As measured, Na3VB6O13 (P212121) has a volume of 10.77 Å³/atom (273 K, diffraction). At the r²SCAN level, Na3VB6O13 (P212121) shows an atomic volume of 10.5 Å³/atom.
In experiments on B11Ba4FO20 (Cmc21), the volume is 12.04 Å³/atom (296 K, diffraction). According to PBE, B11Ba4FO20 (No. 36) has an atomic volume of 12.6 Å³/atom.
Experiment gives Y3Al5O12 (Ia-3d) a volume of 10.82 Å³/atom (296 K, diffraction). At the rVV10 level, YAG (Y3Al5O12) (Ia-3d) shows an atomic volume of 11.2 Å³/atom.
In the lab, PbS (Fm-3m) shows a volume of 25.91 Å³/atom (150 K, diffraction). According to rev-vdW-DF2, galena (PbS) (No. 225) has an atomic volume of 26.5 Å³/atom.
In the lab, CdCsDySe3 (Cmcm) shows a volume of 31.00 Å³/atom (153 K, diffraction). At the rVV10 level, CdCsDySe3 (No. 63) shows an atomic volume of 31.9 Å³/atom.
Experimentally, BiCu3S3 (P212121) has a volume of 19.26 Å³/atom (diffraction). According to LDA, BiCu3S3 (P212121) (remark: it relaxed far from the starting structure) has an atomic volume of 17.0 Å³/atom.
Experiment gives ClLi (Fm-3m) a volume of 17.00 Å³/atom (diffraction). At the PBEsol level, B1 ClLi shows an atomic volume of 16.2 Å³/atom.
In experiments on Se3Zr (P21/m), the volume is 23.89 Å³/atom (diffraction). According to revPBE, Se3Zr (No. 11) has an atomic volume of 32.3 Å³/atom.